Computed values

Within MACE-MPA-0 (machine-learned potential), rock-salt HfC is found to have an average volume per atom of 12.6 Å³ per atom. RbFe2Bi2 in I4/mmm (spins ferromagnetic) was studied in PW91, where its total magnetic moment per atom equals 0.88 μB/atom. Within r2SCAN, CoAuAg2 in Pmm2, #25 (FM ordering) is found to have a total magnetic moment per atom of 0.49 μB/atom. Li2PbSn in P4/mmm, #123 (uniaxial ε_[110] = +3%, ε⊥ = 0) was studied in vdW-DF-cx (remark: doubtful), where its E_strained − E_unstrained equals 3.795 meV per atom. An isolated sheet of MoO2 was studied in r2SCAN+SOC, where its CBM depth below vacuum equals 5.86 eV. wurtzite BN was studied in GLLB-SC, where its CBM effective mass equals 0.43 m_e. DyFeSi2 in Immm, #71 was studied in PBE, where its formation energy equals -0.58 eV atom⁻¹. LuScN2 in P4/mmm, #123 was studied in SevenNet-l3i5 (machine-learned potential), where its formation energy equals -1.90 eV atom⁻¹. Within PBE, BiFe2SbO6 in Cm, #8 (+2% equibiaxial strain in (100), other strain components zero) is found to have a largest single-site spin moment (m_max) of 3.938 μB, an E_strained − E_unstrained of 4.592 meV per atom and a mean in-plane normal stress in the tension-positive convention of 2.836 GPa. MgInAlO4 in R3m, #160 (under uniaxial strain of -1% in the [1-100] direction) was studied in r2SCAN, where its average volume per atom equals 11.1 Å³ per atom. YRh3C in Pm-3m, #221 (under uniaxial strain of +1.5% in the [111] direction) was studied in LDA (remark: without LO-TO splitting), where its highest optical phonon frequency at Γ equals 419 cm-1. RhIrO4 in Cmmm, #65 (uniaxial ε_[001] = +1.6%, ε⊥ = 0) was studied in r2SCAN, where its electronic DOS in a window of about ±0.2 eV centered on the Fermi energy equals 0.509 states/eV per atom. Within AM05, cubic double perovskite Sr2MnWO6 in Fm-3m, #225 is found to have a total magnetic moment per atom of 0.47 μB/atom. Within mBJ, CdLaScO4 in I4mm, #107 is found to have a CBM effective mass of 1.36 m_e. zinc-blende CdS in F-43m was studied in rVV10 (remark: without LO-TO splitting), where its highest optical phonon frequency at Γ equals 221 cm-1. Experiment gives CdS (F-43m) a highest zone-centre phonon of 246 cm⁻¹ (film, 4.1 nm, 100 K, in situ resonant Raman). LiCaN in Pnma, #62 ((001) biaxial strain, ε = -1%) was studied in HSE06@PBE, where its calculated energy band gap equals 2.57 eV. GeSi2O6 in C222, #21 (under uniaxial strain of +1% in the [100] direction) was studied in PBE, where its average volume per atom equals 15.2 Å³ per atom. Within PBEsol, CdZn4S3Se2 in R3m, #160 is found to have a bulk modulus of 68 GPa. Al2ScInN4 in P2/m, #10 (under uniaxial strain of +2.4% in the [001] direction) was studied in GW (G0W0@PBEsol), where its calculated energy band gap equals 2.78 eV. Within PBEsol, CO2 in P6_222, #180 is found to have a calculated direct band gap of 6.365 eV. YInAl2N4 in Pmm2 was studied in PBE (remark: doubtful), where its CBM effective mass equals 0.18 m_e. Within LDA, Ir3Co3Al2 in P-6m2, #187 (remark: doubtful) is found to have a formation energy of -0.26 eV atom⁻¹. SrVAs2 in I4/mmm, #139 was studied in PET-OMat-S (machine-learned potential), where its bulk modulus equals 64 GPa. Within SevenNet-l3i5 (machine-learned potential), Pt7NiGe4Si4 in Pm (+0.5% biaxial strain in the (001) plane) is found to have an average volume per atom of 15.8 Å³ per atom.